First-principles data

formula & symmetry & case & functional & remark & result & experimental value \\
\hline
PtCuO2 & P2/m & - & SevenNet-0 (machine-learned potential) & - & average volume per atom 12.3 Å^3/atom & - \\
tetragonal InAg$_2$Ca$_3$ & P4/mmm, #123 & - & HISS & doubtful & density of states within about 0.2 eV of the Fermi energy 0.554 states/eV per atom & - \\
triclinic C₁₂H₁₂Cl₄AuN₂ & P1̄ & 2 GPa & r2SCAN+D3(BJ) & - & lattice parameter a 6.441 Å; b-axis length 7.222 Å; c-axis length 8.075 Å; density 2.655 g/cm^3; mean nearest-neighbor separation 1.300 Å; d$_{min}$(C–first shell) 1.077 Å & - \\
tetragonal Bi$_3$Cd$_4$Rb & P4/mmm, #123 & - & PBEsol & - & E$_f$ -0.08 eV atom⁻¹ & - \\
tetragonal Cu$_4$O$_3$ & I4$_1$/amd, #141 & - & PBEsol & doubtful: two programs disagree under PBEsol & E$_f$ -0.53 eV atom⁻¹ & - \\
monoclinic PtRh$_6$ & C2/m, #12 & - & PET-OMat-S (machine-learned potential) & - & B$_0$ 246 GPa & - \\
tetragonal MoTaN & P4/nmm, #129 & uniaxial [001] strain of +1% & PET-OMAD-S (machine-learned potential) & - & average volume per atom 12.2 Å^3/atom & unstrained MoTaN (P4/nmm): volume 12.34 Å³/atom (diffraction) \\
rhombohedral Bi$_2$PdSrO$_6$ & R3, #146 & - & r2SCAN & doubtful: two programs disagree under PBEsol & orientationally averaged effective hole mass (harmonic average) 4.967 m_e & - \\
orthorhombic NiFeB$_2$ & Amm2, #38 & - & r2SCAN+rVV10 & - & net magnetic moment μ 0.36 Bohr magnetons per atom & - \\
tetragonal Co$_8$MoV & P4/m, #83 & - & PBEsol & without LO-TO splitting & highest Γ-point phonon frequency 278 cm-1 & - \\
VReS4 & Cm & at 4 GPa & HSEsol & doubtful: differences from other cells or methods may come from unequal k-meshes, smearings or other settings & density of states within about 0.2 eV of the Fermi energy 0.290 states/eV per atom & - \\
rhombohedral C$_3$H$_{12}$GaN & R3m, #160 & - & r2SCAN+D3(BJ) & - & theoretical band gap E$_g$ 6.06 eV & - \\
Cd₂K₂STeSe & Cm & (001) in-plane biaxial strain of +1.5% & CHGNet 0.3.0 (machine-learned potential) & - & average volume per atom 33.9 Å^3/atom & - \\
monoclinic VCsCl$_6$ & C2/m, #12 & - & r2SCAN & doubtful & orientationally averaged effective hole mass (harmonic average) 2.182 m_e & - \\
monoclinic C$_6$H$_8$N$_2$O$_2$ & P2$_1$/c, #14 & at a pressure of 1.5 GPa & DD-PBE0 & - & theoretical E$_g$^dir 4.338 eV & - \\
tetragonal ordered Hg$_{0.5}$Cd$_{0.5}$S$_{0.75}$Se$_{0.25}$ & P4/mmm, #123 & - & MACE-MPA-0 (machine-learned potential) & - & c$_{44}$ 23.62 GPa; Poisson's ratio (Voigt–Reuss–Hill average) 0.335; longitudinal sound velocity v$_l$ (polycrystalline) 3.594 km s⁻¹; isotropic aggregate V$_S$ 1.790 km s⁻¹; Debye temperature Θ$_D$ from the average sound velocity 212.9 K & - \\
trigonal In$_2$Pd$_2$Cu & P-3m1, #164 & - & MACE-MPA-0 (machine-learned potential) & - & c$_{44}$ 30.92 GPa; Poisson's ratio (Voigt–Reuss–Hill average) 0.386; longitudinal sound velocity v$_l$ (polycrystalline) 3.566 km s⁻¹; isotropic aggregate V$_S$ 1.538 km s⁻¹; Debye temperature Θ$_D$ from the average sound velocity 194.4 K & - \\
Co4Cu5Ni & P2/m & - & EAM (force field) & - & frequency of the lowest Γ-point optical mode (negative values denote imaginary frequencies) 73.39 cm-1 & - \\
hexagonal trititanium aluminide (Ti$_3$Al) & P6$_3$/mmc, #194 & biaxially strained by +2.4% in the (10-10) plane, cell otherwise fixed & optB88-vdW & - & theoretical band gap E$_g$ 0.00 eV & unstrained Ti3Al (P63/mmc): band gap 0 eV (metallic, no gap) \\
Sc2Al3InN6 & P1 & on the lattice of Ga2Al3InN6 & PBEsol & - & mean nearest-neighbor separation 1.900 Å; average distance from the Sc site to its 4 nearest neighbors 2.037 Å & - \\
tetragonal SnAlAu$_2$Ba & P4/nmm, #129 & - & r2SCAN & - & average volume per atom 24.5 Å^3/atom & - \\
Cd2Zn2STe3 & R3m & - & B1WC & - & theoretical E$_g$^dir 0.915 eV & - \\
cubic ZnCa$_3$O & Pm-3m, #221 & - & r2SCAN-L & - & average volume per atom 22.0 Å^3/atom & - \\
Zr3GeN & Cmcm & - & LDA & - & density of states within about 0.2 eV of the Fermi energy 0.467 states/eV per atom & - \\
cubic CdBa$_2$SeO$_6$ & Fm-3m, #225 & - & PBEsol & - & E$_f$ -1.84 eV atom⁻¹ & - \\
MgGeZnSe3 & P3m1 & on the lattice of MgSnZnSe3 & r2SCAN & doubtful & mean nearest-neighbor separation 2.779 Å & - \\
LuOBr & Pmmn & on the lattice of ScOBr & r2SCAN+D3(BJ) & - & mean nearest-neighbor separation 2.321 Å; average distance from the Lu site to its 4 nearest neighbors 2.168 Å & - \\
fluorite-type plumbic oxide & - & at a pressure of 1.5 GPa & r2SCAN & - & average volume per atom 12.5 Å^3/atom & PbO2 (P42/mnm) at ambient pressure: volume 13.88 Å³/atom (diffraction) \\
orthorhombic GaAlCuLiSe$_4$ & Ama2, #40 & - & PET-OMAD-S (machine-learned potential) & - & B$_0$ 54 GPa & - \\
orthorhombic RuMn & Imma, #74 & - & PBEsol & - & density of states within about 0.2 eV of the Fermi energy 1.023 states/eV per atom; mean Fermi velocity ⟨v$_F$⟩ 3.323 10⁵ m/s; spin polarisation in the vicinity of the Fermi level 27.34 %; maximum local spin moment 2.450 μ_B & - \\
cubic Ca$_3$PbO$_4$ & Pm-3m, #221 & - & PBEsol+D3 & without LO-TO splitting & highest Γ-point phonon frequency 323 cm-1 & - \\
Fe2P-type Pt$_2$Ge & P-62m, #189 & - & HISS+SOC & - & theoretical band gap E$_g$ 0.00 eV & - \\